{"compound": "IrPt2PdSi4", "space_group": "Pm", "method": "WC", "near-Fermi-level density of states (DOS, window half-width ≈ 0.2 eV) [states/eV per atom]": 0.237}
{"compound": "HfMnCoPt", "space_group": "Pmmm", "system": "+1% biaxial strain in the (001) plane, other dimensions held", "method": "optB86b-vdW", "near-Fermi-level density of states (DOS, window half-width ≈ 0.2 eV) [states/eV per atom]": 0.640, "avg. Fermi velocity v_F [10⁵ m/s]": 3.544, "spin polarisation near the Fermi level [%]": -67.40, "largest local spin magnetic moment μ_spin [μB]": 3.086}
{"compound": "Zr2TaGe6", "space_group": "C222", "method": "GGA-PBEsol", "near-Fermi-level density of states (DOS, window half-width ≈ 0.2 eV) [states/eV per atom]": 0.304}
{"compound": "Sc2ZrAs3", "space_group": "I4/mmm", "system": "constrained to the Sc2TiAs3 lattice", "method": "GGA-PBEsol", "near-Fermi-level density of states (DOS, window half-width ≈ 0.2 eV) [states/eV per atom]": 0.279}
{"compound": "HfZrI4Cl2", "space_group": "C2", "system": "ε_biax = -1% in the (001) plane", "method": "optB88-vdW", "remark": "doubtful", "near-Fermi-level density of states (DOS, window half-width ≈ 0.2 eV) [states/eV per atom]": 0.504}
{"compound": "B2 CoGa", "space_group": "Pm-3m", "system": "at 10 GPa", "method": "GGA-PBEsol", "near-Fermi-level density of states (DOS, window half-width ≈ 0.2 eV) [states/eV per atom]": 0.657, "avg. Fermi velocity v_F [10⁵ m/s]": 2.760}
{"compound": "PtCuAl2", "space_group": "Cmme", "method": "GGA-PBEsol", "near-Fermi-level density of states (DOS, window half-width ≈ 0.2 eV) [states/eV per atom]": 0.206, "G_Hill [GPa]": 75.33, "Hill-averaged Young's modulus [GPa]": 196.5, "Voigt-Reuss-Hill Poisson ratio ν_VRH": 0.304, "polycrystalline longitudinal elastic wave velocity v_l [km s⁻¹]": 5.312, "polycrystalline shear wave velocity [km s⁻¹]": 2.817}
{"compound": "MnCr4Al", "space_group": "F-43m", "system": "constrained to the WCr4Al lattice", "method": "r2SCAN meta-GGA", "near-Fermi-level density of states (DOS, window half-width ≈ 0.2 eV) [states/eV per atom]": 0.735, "spin polarisation near the Fermi level [%]": 27.94, "largest local spin magnetic moment μ_spin [μB]": 3.159}
{"compound": "Ti2TaV3C4", "space_group": "P-3m1", "method": "optB88-vdW+SOC", "near-Fermi-level density of states (DOS, window half-width ≈ 0.2 eV) [states/eV per atom]": 0.538, "largest local spin magnetic moment μ_spin [μB]": 0.637, "maximum on-site orbital magnetic moment (absolute value) [μB]": 0.002}
{"compound": "Hf3Zr3PdSb2", "space_group": "P-62m", "system": "ε_biax = +3% in the (0001) plane", "method": "OFR2", "near-Fermi-level density of states (DOS, window half-width ≈ 0.2 eV) [states/eV per atom]": 0.527, "strain-induced change in total energy [meV/atom]": 26.29, "mean in-plane normal stress in the tension-positive convention [GPa]": 6.546}
{"compound": "FeGeOS", "space_group": "P4/nmm", "method": "r2SCAN meta-GGA", "near-Fermi-level density of states (DOS, window half-width ≈ 0.2 eV) [states/eV per atom]": 0.301, "spin polarisation near the Fermi level [%]": -67.19, "largest local spin magnetic moment μ_spin [μB]": 3.536}
{"compound": "WSn2S5Se", "space_group": "P3m1", "method": "HSE06 hybrid DFT", "near-Fermi-level density of states (DOS, window half-width ≈ 0.2 eV) [states/eV per atom]": 0.095}
{"compound": "V3Se2Te4", "space_group": "P3m1", "system": "constrained to the Mo3Se2Te4 lattice", "method": "rev-vdW-DF2", "near-Fermi-level density of states (DOS, window half-width ≈ 0.2 eV) [states/eV per atom]": 0.648, "spin polarisation near the Fermi level [%]": -9.99, "largest local spin magnetic moment μ_spin [μB]": 0.915}
{"compound": "Y2Ni3AlGe4", "space_group": "P-4m2", "method": "HSE06 hybrid DFT", "remark": "doubtful", "near-Fermi-level density of states (DOS, window half-width ≈ 0.2 eV) [states/eV per atom]": 0.246}
{"compound": "TiNb2NiCu6", "space_group": "P4mm", "method": "GGA-PBEsol", "near-Fermi-level density of states (DOS, window half-width ≈ 0.2 eV) [states/eV per atom]": 0.812}
{"compound": "Hf6ZrTiP2", "space_group": "P4/mmm", "method": "GGA-PBEsol", "near-Fermi-level density of states (DOS, window half-width ≈ 0.2 eV) [states/eV per atom]": 1.036, "spin polarisation near the Fermi level [%]": -1.13, "G_Hill [GPa]": 41.56, "Hill-averaged Young's modulus [GPa]": 111.8, "second-order elastic constant C11 [GPa]": 263.6, "second-order elastic constant C12 [GPa]": 47.32}
{"compound": "ScPt7", "space_group": "Fm-3m", "method": "DFT-LDA", "remark": "doubtful", "near-Fermi-level density of states (DOS, window half-width ≈ 0.2 eV) [states/eV per atom]": 0.957}
{"compound": "Lu2TeS", "space_group": "P63/mmc", "method": "r2SCAN meta-GGA", "near-Fermi-level density of states (DOS, window half-width ≈ 0.2 eV) [states/eV per atom]": 0.232, "G_Hill [GPa]": 48.32, "Hill-averaged Young's modulus [GPa]": 122.4, "energy relative to the R-3m phase [meV/atom]": -46.08, "Voigt-Reuss-Hill Poisson ratio ν_VRH": 0.266, "polycrystalline longitudinal elastic wave velocity v_l [km s⁻¹]": 4.049}
{"compound": "Bi5As4S", "space_group": "Immm", "method": "r2SCAN-L", "near-Fermi-level density of states (DOS, window half-width ≈ 0.2 eV) [states/eV per atom]": 0.491}
{"compound": "full-Heusler Co2FeAl", "system": "biaxially strained by +2.4% in the (110) plane, cell otherwise fixed", "method": "GGA-PBEsol", "near-Fermi-level density of states (DOS, window half-width ≈ 0.2 eV) [states/eV per atom]": 0.275, "avg. Fermi velocity v_F [10⁵ m/s]": 6.091, "spin polarisation near the Fermi level [%]": 58.51, "largest local spin magnetic moment μ_spin [μB]": 2.737, "magnetocrystalline anisotropy per atom (positive favours an easy axis over an easy plane) [meV/atom]": -0.011, "MCA energy density (+ easy axis, − easy plane) [MJ/m³]": -0.157, "experimental value": "CoFe0.5Al0.5 (Pm-3m): ordered moment 2.68 μB (film, 10 nm, for Fe, 300 K, XMCD sum rules)"}
{"compound": "InAl2", "space_group": "P-3m1", "system": "ε_biax = -2% in the (0001) plane", "method": "vdW-DF-cx", "near-Fermi-level density of states (DOS, window half-width ≈ 0.2 eV) [states/eV per atom]": 0.411, "avg. Fermi velocity v_F [10⁵ m/s]": 12.82}
{"compound": "MgMnSi", "space_group": "P4/nmm", "system": "[001] axis strained uniaxially by -1.2%", "method": "HSE06 hybrid DFT", "near-Fermi-level density of states (DOS, window half-width ≈ 0.2 eV) [states/eV per atom]": 0.291, "spin polarisation near the Fermi level [%]": 8.79, "largest local spin magnetic moment μ_spin [μB]": 3.340}
{"compound": "Ta3SnGe5", "space_group": "C2", "method": "r2SCAN meta-GGA", "near-Fermi-level density of states (DOS, window half-width ≈ 0.2 eV) [states/eV per atom]": 0.355}
{"compound": "Al3As2Sb", "space_group": "Immm", "method": "GGA-PBEsol", "near-Fermi-level density of states (DOS, window half-width ≈ 0.2 eV) [states/eV per atom]": 0.342}
{"compound": "InGeP", "space_group": "P63mc", "system": "ε_biax = -3% in the (11-20) plane", "method": "HSE06 hybrid DFT", "near-Fermi-level density of states (DOS, window half-width ≈ 0.2 eV) [states/eV per atom]": 0.296}
{"compound": "Co2GaGe", "space_group": "Fm-3m", "system": "[111] axis strained uniaxially by +0.75%", "method": "GGA-PBEsol", "near-Fermi-level density of states (DOS, window half-width ≈ 0.2 eV) [states/eV per atom]": 0.415, "avg. Fermi velocity v_F [10⁵ m/s]": 4.549, "spin polarisation near the Fermi level [%]": 26.49, "largest local spin magnetic moment μ_spin [μB]": 0.616, "magnetocrystalline anisotropy per atom (positive favours an easy axis over an easy plane) [meV/atom]": -0.002, "MCA energy density (+ easy axis, − easy plane) [MJ/m³]": -0.032}
{"compound": "NbCoCu4", "space_group": "F-43m", "system": "biaxially strained by +3% in the (001) plane, cell otherwise fixed", "method": "GGA-PBEsol", "remark": "doubtful: the average over energy may be far from the value at the Fermi level itself, and can even change the other way", "near-Fermi-level density of states (DOS, window half-width ≈ 0.2 eV) [states/eV per atom]": 0.436}
{"compound": "Cu3CoPt2Ni2", "space_group": "Pmmm", "method": "GGA-PBEsol", "near-Fermi-level density of states (DOS, window half-width ≈ 0.2 eV) [states/eV per atom]": 1.174, "spin polarisation near the Fermi level [%]": -53.75, "largest local spin magnetic moment μ_spin [μB]": 1.781}
{"compound": "LuGeSi", "space_group": "Cmcm", "method": "HSE06 hybrid DFT", "near-Fermi-level density of states (DOS, window half-width ≈ 0.2 eV) [states/eV per atom]": 0.315, "G_Hill [GPa]": 58.83, "Hill-averaged Young's modulus [GPa]": 143.0, "Voigt-Reuss-Hill Poisson ratio ν_VRH": 0.215, "polycrystalline longitudinal elastic wave velocity v_l [km s⁻¹]": 4.538, "polycrystalline shear wave velocity [km s⁻¹]": 2.734}
{"compound": "CoNi3Pt4", "space_group": "I4/mmm", "method": "WC", "near-Fermi-level density of states (DOS, window half-width ≈ 0.2 eV) [states/eV per atom]": 1.398, "spin polarisation near the Fermi level [%]": -54.41, "largest local spin magnetic moment μ_spin [μB]": 1.925}
{"compound": "FePdNi", "space_group": "C2/m", "method": "WC", "near-Fermi-level density of states (DOS, window half-width ≈ 0.2 eV) [states/eV per atom]": 0.745, "spin polarisation near the Fermi level [%]": -60.26, "largest local spin magnetic moment μ_spin [μB]": 2.911}
{"compound": "L12 FePd3", "space_group": "Pm-3m", "system": "[110] axis strained uniaxially by -1.6%", "method": "HSE06 hybrid DFT", "near-Fermi-level density of states (DOS, window half-width ≈ 0.2 eV) [states/eV per atom]": 0.327, "spin polarisation near the Fermi level [%]": -52.06, "largest local spin magnetic moment μ_spin [μB]": 3.851, "strain-induced change in total energy [meV/atom]": 2.035, "uniaxial stress (tension positive) [GPa]": -3.194, "experimental value": "unstrained FePd3 (Pm-3m): ordered moment 3 μB (for Fe, atomically ordered, neutron diffraction)"}